Calculated properties

compound & space group & functional & remark & calculated band gap [eV] & expt. \\
\hline
LiBeH$_{3}$ & C2, monoclinic & HSE06 & - & 5.70 & - \\
Tl$_{2}$CdSiSe$_{4}$ & I$\bar{4}$2m, tetragonal & HSE06 with spin-orbit coupling & - & 1.04 & - \\
SnAsBr & P-3m1 & optB88-vdW & - & 0.49 & - \\
M'-fergusonite HoTaO$_{4}$ & - & r²SCAN & 4f levels left out & 4.58 & - \\
LiIn2SbO6 & Pmn21 & DD-r2SCANH with spin-orbit coupling & - & 4.81 & - \\
SeS$_{2}$ & R$\bar{3}$m, rhombohedral & rev-vdW-DF2 & - & 0.59 & - \\
tetragonal AcF6Li2Rb & P4/mmm & HSE06 & - & 8.69 & - \\
Ag$_{4}$CuI$_{4}$Br & I4, tetragonal & HSE06 & - & 1.71 & - \\
Hf2Ni3Ge4 & Cmce & r²SCAN & - & 0.00 & - \\
ordered Ga$_{0.75}$Al$_{0.25}$N & Pmm2, orthorhombic & HSE06 & - & 3.54 & Ga0.75Al0.25N (alloy, P63mc): band gap 3.95 eV (film, 106 nm, 300 K, spectroscopic ellipsometry) \\
K3TeF & Pm-3m & HSE06 & - & 3.37 & - \\
MoTcZn & I4mm & r²SCAN & - & 0.00 & - \\
GaAsH2Cl2 & Pmmn & HSE06 & - & 3.74 & - \\
La(CN$_{2}$)F & Cmcm, orthorhombic & HSE06 & - & 3.98 & - \\
Na2AuBi & Cmcm & HSE06 & - & 0.65 & - \\
LaIr2B2C & I4/mmm & PBE & - & 0.00 & - \\